PET-MAD-S 1.6 (machine-learned potential) gives HfSi<sub>2</sub>C<sub>3</sub> in #25 a cell volume per atom of 12.0 Å³ per atom.
DFT (r2SCAN) gives ZrGeO<sub>4</sub> in #65 a cell volume per atom of 11.1 Å³ per atom. In the lab, ZrGeO4 (I41/a) shows a volume of 10.41 Å³/atom (diffraction).
hybrid DFT (HSE06) gives LaMo<sub>2</sub>Si<sub>2</sub>C in #123 a D(E) averaged from about 0.2 eV below to about 0.2 eV above E<sub>F</sub> of 0.332 states/eV per atom, a G<sub>Hill</sub> of 114.8 GPa, a Hill-averaged Young's modulus of 284.9 GPa, a single-crystal elastic constant C11 of 411.3 GPa, a single-crystal elastic constant C12 of 100.1 GPa and a single-crystal elastic constant C13 of 83.94 GPa.
DFT-PBEsol gives NiAgAl2 in R3m a Debye temperature Θ<sub>D</sub> from the average sound velocity of 360.8 K.
r2SCAN+rVV10+SOC predicts that WO<sub>3</sub> in #60 (pressure: 9 GPa) has a cell volume per atom of 11.8 Å³ per atom. In experiments on WO3 (P21/c) at ambient pressure, the volume is 13.24 Å³/atom (diffraction).
DFT (r2SCAN) predicts that defect chalcopyrite CdAl2S4 in I-4 has a minimum optical phonon frequency ω<sub>min</sub> at the Γ point (imaginary modes negative) of 90.65 cm^-1, an average high-frequency dielectric constant of 4.647, a direction-averaged n(0) of 2.156 and an optical anisotropy Δn (n<sub>e</sub> − n<sub>o</sub>) of -0.029.
DFT (r2SCAN) gives InB<sub>3</sub>N<sub>4</sub> in #215 a highest Gamma-point phonon wavenumber of the calculated cell of 1016 cm^-1 and a mixing energy relative to BN and InN in the F-43m structure of 743.3 meV atom⁻¹.
PET-OMat-S+D3(BJ) (machine-learned potential) gives Mg5S3SeTe in Imm2 a cell volume per atom of 24.8 Å³ per atom.